Calculated properties

* hexagonal platinum monosilicide [#186]: PBE formation energy per atom -0.40 eV/atom [experiment: PtSi (Pnma): formation enthalpy = -120 kJ/mol (298.15 K)]